r²SCAN+U predicts that Mg3Fe4V6O24 (space group P-1) has an E_form of -2.3 eV per atom.
r2SCAN predicts that ZrMoN2 (space group R-3m, rhombohedral) has a crystal density of 8.10 g/cc, an energy above the convex hull of competing phases of 220 meV per atom, a cohesive energy of 6.29 eV per atom and a Fermi-level density of states of 0.50 per eV per atom.
r2SCAN gives InAl3P4 (space group P-43m, cubic) a crystal density of 3.05 g/cc, an energy above the convex hull of competing phases of 12 meV per atom and a cohesive energy of 3.98 eV per atom.
r2SCAN predicts that Ni2Ir13 (space group P-1) (remark: the magnetic order is undecided) has a net magnetization of 0.1 μB/atom.
r²SCAN+rVV10 predicts that an AcSiSe3(100) slab (space group P2_1/c, monoclinic) has a surface energy per unit area of 0.5 J m-2.
r2SCAN predicts that Cs8Cd7In8CrF48 (space group P1) has an E_form of -2.8 eV per atom.
vdW-DF-cx gives Ca18Ga17SbSe18S27 (space group P3m1, trigonal) a net magnetization of 0.0 μB/atom.
r2SCAN predicts that a Ta3SiC(130) slab (space group Cmcm, orthorhombic) (remark: on (130), with the saddle 0.10 eV below the gas) has a dissociative adsorption barrier of gas-phase NH3 (r2SCAN) of 0.00 eV.
r2SCAN predicts that the boron interstitial in Zr2AlC MAX phase has a B binding energy (one added atom) of 0.51 eV, a lattice volume expansion due to a single boron interstitial of -6.0 Å³ and a change in total magnetization of the cell upon insertion of one B atom of 0.00 μ_B.
HSE06+D3 gives ZrSnS3 (space group Pnma, orthorhombic) an atomic volume of 23 Å3/atom. When ZrSnS3 (Pnma) is measured, the volume is 23.63 Å³/atom (295 K, diffraction).
r²SCANh predicts that Mg3ZnS4 (space group P-43m, cubic) has an E_form of -1.5 eV per atom.
the study of adsorption in HSE06+D4 (starting from r²SCAN's structures) predicts that the (103) surface of PrCu2Ge2 (space group I4/mmm) has a ΔE_ads(COOH) at the HSE06-D4 level of -1.50 eV, a HSE06+D4 adsorption energy difference (COOH minus HCOO) of 1.06 eV and a ΔE_ads(HCOO) at the HSE06-D4 level of -2.57 eV.
r2SCAN gives Sc2IrO6 (space group P4_2/mnm, tetragonal) a calculated energy gap of 0.3 eV.
RPBE gives a MgZr3Zn4(001) slab (space group I4/mmm, tetragonal) a H adsorption energy (RPBE) of -0.32 eV, a ΔE_ads(OH) at the RPBE level of -1.53 eV and an E_ads(H) − E_ads(OH) (RPBE) of 1.21 eV.
r2SCAN gives the (01-18) surface of Ta5Ga2C3 (space group R-3m) an electron work function of 3.9 eV.
Slack's formula on r²SCAN's elastic constants gives inverse spinel magnesium gallate (space group Imma, orthorhombic) a κL (Slack, 300 K) of 13.5 W m-1 K-1. Experiment gives MgGa2O4 (spinel, Fd-3m) a thermal conductivity of 16.26 W/(m K) (single crystal, 298 K).